SnSi4Ge5 (Imm2) by SevenNet-0 (machine-learned potential) → volume 23 Å^3/atom
PbFeO₂ (P4/mmm) by PBEsol → volume 14 Å^3/atom
Si3Ge (P-4m2) by PBEsol → volume 21 Å^3/atom
Hf₂Ti₂VN₅ (I4/mmm), pressure: 4 GPa by PET-OMat-S (machine-learned potential) → volume 10 Å^3/atom
Li₂Co₃NbO₈ (R-3m) by PBE → volume 10 Å^3/atom
B2 TiRu, under biaxial strain of -1.6% in the (110) plane by SevenNet-l3i5 (machine-learned potential) → volume 14 Å^3/atom [experiment: unstrained TiRu (Pm-3m): volume 14.42 Å³/atom (diffraction)]
Sn2STe (P4/mmm) by PBE → volume 29 Å^3/atom
GeSi2 (P3m1) by PET-OMAD-S (machine-learned potential) → volume 21 Å^3/atom
CoAl3Cu2 (P4mm), at 1.5 GPa by PET-OMat-S (machine-learned potential) → volume 13 Å^3/atom
MgCdSn₂Se₄ (P2/m) by rev-vdW-DF2 → volume 25 Å^3/atom
Cs₂S (P6₃/mmc) by PBEsol → volume 36 Å^3/atom [experiment: Cs2S (Pnma): volume 39.93 Å³/atom (diffraction)]
BaCuAs (P6₃/mmc), pressure: 1 GPa by PBEsol → volume 24 Å^3/atom
Cd2ZnS2Se (Cm) by LDA → volume 23 Å^3/atom
In₂GaAlSe₆ (R3) by PBE → volume 24 Å^3/atom
W3MoS5Se3 (Pm), at 6 GPa by GFN1-xTB (tight binding) → volume 16 Å^3/atom
In₅GaP₅Sb (P3m1) by r2SCAN → volume 26 Å^3/atom
Pb₂FeTaO₆ (Pmm2), under biaxial strain of -2% in the (010) plane by PBE (remark: not the ground state) → volume 13 Å^3/atom
RbLaAsCl (R3m), +1% biaxial strain in the (0001) plane by PBE+D3(BJ) → volume 34 Å^3/atom
SnCd₃Se₂Te₂ (C2/m), under biaxial strain of -1% in the (001) plane by PBEsol → volume 25 Å^3/atom
InAlN₂ (R-3m) by PBEsol → volume 10 Å^3/atom
α-Sn (Fd-3m) by PBE → volume 37 Å^3/atom [experiment: volume 34.19 Å³/atom (diffraction)]
C15 Pt₂Y by r2SCAN → volume 19 Å^3/atom [experiment: volume 18.34 Å³/atom (diffraction)]
AlTaO₄ (Cmc2₁) by MACE-MPA-0 (machine-learned potential) → volume 12 Å^3/atom [experiment: AlTaO4 (C2/m): volume 11.73 Å³/atom (diffraction)]
FeCoNi (Imm2), +3% uniaxial strain along [010] by LDA → volume 10 Å^3/atom
CaFeSi2O6 (C2/c), -1.5% uniaxial strain along [001] by PBEsol → volume 11 Å^3/atom [experiment: unstrained CaFeSi2O6 (C2/c): volume 11.23 Å³/atom (100 K, diffraction)]
Na₃BiMn₂O₆ (Fddd) by PBE+U → volume 13 Å^3/atom
Zr4TiN5 (C2/m), -1.5% biaxial strain in the (001) plane by PET-OMat-S (machine-learned potential) → volume 11 Å^3/atom
HfTiGe₂Si₂ (F222), -3% uniaxial strain parallel to [100] by PET-OMat-S (machine-learned potential) → volume 16 Å^3/atom
GaAlNSb (Pmm2) by MS2 → volume 18 Å^3/atom
cuprite (Cu₂O), under biaxial strain of +1.2% in the (110) plane by MACE-MPA-0 (machine-learned potential) → volume 13 Å^3/atom [experiment: unstrained Cu2O (Pn-3m): volume 12.96 Å³/atom (diffraction)]
AlSi2O6 (C222), -1% biaxial strain in the (001) plane by PBEsol → volume 15 Å^3/atom
Cs2Zn3ZrF12 (R-3m), +1.2% biaxial strain in the (0001) plane by LDA → volume 16 Å^3/atom